First-principles data

Calculations on neutral V_{Ti} in CuSbTi (I4/mmm) (30 atoms per supercell) with DFT (r2SCAN) yield a density of states within about 0.4 eV of the Fermi energy of 0.511 states/eV per atom.
Calculations on CuRh3Zn2 (Cmmm) with DFT-PBEsol yield a min. optical phonon freq. at Γ (imag. as negative) of 22.80 cm^-1.
With MACE-MPA-0 (machine-learned potential), we obtain for As4LaSc3Te4 (Pm) a G_Hill of 33.12 GPa, an E_Hill of 83.49 GPa, a highest Γ-point phonon frequency of the simulation cell of 197.1 cm^-1, an excess enthalpy over a mechanical mixture of Pnma ScAsTe and Pnma LaAsTe of 24.60 meV atom⁻¹, a Poisson's ratio (Hill) of 0.260 and a polycrystalline P-wave velocity of 4.076 km s⁻¹.
Calculations on MgCd2Hg2Te5 (Imm2) with optB88-vdW yield a calculated minimum direct band gap of 0.375 eV.
With DFT (r2SCAN), we obtain for CGe2SiSn (Cm) an avg. NN distance (Si) of 2.343 Å and an avg. NN distance (Ge) of 2.127 Å.
Calculations on C4CrHfTi2 (C2/m) with SevenNet-l3i5 (machine-learned potential) (remark: without LO-TO splitting) yield a highest optical phonon frequency at Γ of 738 cm^-1.
Calculations on CaO6Sr (C2) with DFT-PBEsol yield a volume of 13 Å³ per atom.
Calculations on Hg substituting for In (site 2 of 3) in In3Ga4AlN8 (R3m) (1 in 9) with r2SCAN+rVV10 (remark: doubtful) yield a net spin magnetisation per cell of 0.120 μ_B and a maximum local spin moment of 0.042 μ_B.
With DFT (r2SCAN), we obtain for SiO2 (silica) (C2/m) a formation energy from the elements of -2.9 eV/atom. In the lab, SiO2 (α-quartz) shows a formation enthalpy of -910.7 kJ/mol (298 K, assessed for consistency with phase equilibria).
Calculations on AuRu2Y3(110) surface (P4/mmm) (12.0-Å-thick slab) with MS0 (remark: doubtful) yield a density of states within about 0.2 eV of the Fermi energy of 0.627 states/eV per atom.
With DFT (LDA), we obtain for AlB2-type hafnium diboride(11-20) surface (6.3-Å-thick slab) a workfunction of 4.3 eV. In the lab, HfB2 (P6/mmm) shows a work function of 3.5 eV (thermionic emission).
With hybrid DFT (HSE06), we obtain for Cd_{Al} (6-fold site) in Al7CaCu2Y2 (R-3m) (sublattice concentration 1/28) a ΔE_sub of 0.6 eV.
Calculations on CuIr2Ta(100) surface (I4/mmm) (4.0-Å-thick slab) with rev-vdW-DF2 (remark: doubtful: it includes the strain energy of another functional's geometry) yield a specific surface energy of 3.0 J/m².
With HISS, we obtain for the (001) surface of SrIr4Ga2Ge4 (I-42m) (13.4 Å film) a calculated electronic band gap of 0.0 eV.
With DFT-PBEsol, we obtain for neutral V_{Co} (8-fold site) in Al3Co4Ti2 (P-3m1) (36 atoms per supercell) a density of states within about 0.4 eV of the Fermi energy of 0.698 states/eV per atom, a near-EF spin polarization of 1.81 %, a net spin magnetisation per cell of 0.509 μ_B and a maximum local spin moment of 0.111 μ_B.
Calculations on Al substituting for Mo in MoVS2Se2 (P-6m2) (1 in 4) with DFT (LDA) yield a density of states within about 0.4 eV of the Fermi energy of 0.659 states/eV per atom, a near-EF spin polarization of -8.94 %, a net spin magnetisation per cell of 2.288 μ_B and a maximum local spin moment of 0.539 μ_B.
With hybrid DFT (HSE06), we obtain for P2Pd3PtTe6 (P-3m1) (remark: doubtful: it includes the strain energy of another functional's geometry) an excess enthalpy over a mechanical mixture of P-3m1 Pd2PTe3 and P-3m1 Pt2PTe3 of 5.768 meV atom⁻¹.
Calculations on Y5PtSe4 (I4/mmm) with DFT-PBEsol yield a bulk modulus K of 84 GPa.
Calculations on the (0001) surface of MoPd2 (R-3m) (13.4 Å film) with MACE-MPA-0 (machine-learned potential) yield a specific surface energy of 1.2 J/m².
With DFT (r2SCAN), we obtain for neutral P_{Cd} in AgCdLaP2 (P3m1) (30 atoms per supercell) a mean outward displacement of first-shell atoms from the defect site of -0.038 Å and a largest displacement of a host atom of 0.090 Å.
Calculations on neutral V_{Si} in As4Cd2SiSn (I-42m) (32 atoms per supercell) with hybrid DFT (HSE06) yield a density of states within about 0.4 eV of the Fermi energy of 0.296 states/eV per atom.
With DFT-PBEsol, we obtain for C3Nb2Ta2Ti2 (C2/m) a unit-cell parameter a of 10.70 Å, a b-axis length of 3.119 Å, a length of lattice vector c of 7.562 Å, a density ρ of 9.348 g/cm³, a mean nearest-neighbour (NN) spacing of 2.125 Å and a β angle of the conventional unit cell of 107.0 deg.
Calculations on CuSiO3 (Pmma) with hybrid DFT (HSE06) (remark: not the ground state; doubtful) yield a calculated largest energy gap near the Fermi level of 3.805 eV. Experiment gives CuSiO3 (dehydrated dioptase, R-3) a band gap of 3.52 eV (powder, 300 K, UV-VIS reflectance).
Calculations on the (11-20) surface of Hf4C2SiGe (P-6m2) (8.1 Å film) with r2SCAN+D3(BJ) yield a specific surface energy of 2.6 J/m².